First-principles data

- TaCoCu<sub>4</sub> in F-43m: WC (remark: doubtful: it includes the strain energy of another functional's geometry) formation enthalpy 0.08 eV atom⁻¹
- Y<sub>2</sub>AsBi in P4/mmm: MS2 atomic volume 27.7 Å³/atom
- Mn<sub>2</sub>Ga<sub>5</sub> in P4/mbm, under biaxial strain of +1.2% in the (110) plane: HSE06 hybrid DFT average DOS within approximately ±0.4 eV of the Fermi level 0.344 states/eV per atom, spin polarization around the Fermi energy -14.39 %, maximum spin magnetic moment on a single atom 3.622 Bohr magnetons [experimental value: unstrained Mn2Ga5 (P4/mbm): ordered moment 1.777 μB (for Mn, neutron diffraction)]
- FeSnPb in Ima2, FM: HSE06 hybrid DFT formation enthalpy 0.15 eV atom⁻¹
- ScPdGa in P-6m2: HSE06 hybrid DFT (remark: doubtful: it includes the strain energy of another functional's geometry) formation enthalpy -0.94 eV atom⁻¹
- wurtzite-stannite copper cadmium germanium sulfide in Pmn2<sub>1</sub>, under biaxial strain of +0.5% in the (010) plane: PET-MAD-S 1.6 (machine-learned potential) atomic volume 19.9 Å³/atom [experimental value: unstrained Cu2CdGeS4 (Pmn21): volume 19.85 Å³/atom (diffraction)]
- ordered BeS<sub>0.5</sub>Te<sub>0.5</sub> in Pmc2<sub>1</sub>: r²SCAN-L formation enthalpy -0.73 eV atom⁻¹
- CaTiN2 in P3m1: r2SCAN meta-GGA atomic volume 12.7 Å³/atom [experimental value: CaTiN2 (Pmmn): volume 13.41 Å³/atom (293 K, diffraction)]
- lithium hexafluorostannate in P321: PET-MAD-S 1.6 (machine-learned potential) formation enthalpy -2.98 eV atom⁻¹
- bismuth monoiodide in Pm-3m: LDA (VWN) average DOS within approximately ±0.2 eV of the Fermi level 0.853 states/eV per atom, average electron speed at the Fermi level 7.541 10⁵ m/s
- VPd<sub>3</sub> in Pm-3m, under biaxial strain of -0.5% in the (001) plane: WC (remark: doubtful) average electron speed at the Fermi level 2.094 10⁵ m/s
- NbPt2Al in Fm-3m: MS1 atomic volume 15.7 Å³/atom